ordered WGe0.5Si0.5O4 (Cmm2) by SevenNet-l3i5 (machine-learned potential) → lowest optical phonon at the zone centre (negative if imaginary) 129.3 cm⁻¹
ordered Hf0.5Zr0.5SnS2Se2 (P3m1) by hybrid DFT (HSE06) → calculated smallest direct gap 1.682 eV
SrSi2 (P4132), -1.5% biaxial strain in the (111) plane by DFT (r2SCAN) → lowest optical phonon at the zone centre (negative if imaginary) 68.43 cm⁻¹
ordered Ta0.25Nb0.75P (Pmm2), -1.2% biaxial strain in the (010) plane by DFT (r2SCAN) → volume 15.6 Å³ per atom
Al2 Ga4 P3 Sb3 (P-4m2), P-4m2 order with 44% unlike pairs by hybrid DFT (HSE06) → calculated smallest direct gap 0.973 eV
Ga3 In1 N3 Sb1 (Pmm2), +1.6% uniaxial strain along [100], other dimensions held by DFT (r2SCAN) → density of states within about 0.2 eV of the Fermi level 0.127 states/eV per atom
ordered K0.5Na0.5HSe (Pm), on the lattice of KNaH2S2 by DFT (PBE) → mean distance to the nearest neighbour 1.932 Å, mean distance from the Se site to its first shell of neighbours 1.487 Å
CdZn4S5 (I-4m2) by DFT (PBE) → energy of formation -0.76 eV per atom
Al4TeSeS2 (P3m1) by PBE+D3(BJ) → hole mass (harmonic mean over directions) 0.303 m_e
AuScF4 (R-3m) by DFT (PBEsol) → volume 13.2 Å³ per atom
CsCl-type CsI (Pm-3m) by SCAN → volume 48.6 Å³ per atom [measured: volume = 47.62 Å³/atom (diffraction)]
Al1 S1 Se1 Tl1 (R3m), +2.25% biaxial strain in the (0001) plane by optB88-vdW → energy relative to the unstrained cell 8.033 meV/atom, mean in-plane stress, positive in tension 2.369 GPa
CaZn5O6 (R3) by DFT (PBEsol) → hole mass (harmonic mean over directions) 0.611 m_e, shear modulus (Hill average) 33.98 GPa, Young's modulus (Hill average) 93.42 GPa, elastic constant C11 180.5 GPa, elastic constant C12 116.3 GPa
Cl6 Mg2 Zn1 (C2/m), -2% biaxial strain in the (001) plane by PBE+D3(BJ) → energy relative to the unstrained cell 5.567 meV/atom, mean in-plane stress, positive in tension -1.960 GPa
GeSi5 (Pm) by DFT (PBE) (remark: doubtful) → mean electron mass 0.36 electron masses
BaLaNi2S6 (Fm-3m) by DFT (PBEsol) → density 5.251 g/cm³, mean distance to the nearest neighbour 2.450 Å, lattice constant a 9.050 Å, mean distance from the Ba site to its 12 nearest neighbours 3.200 Å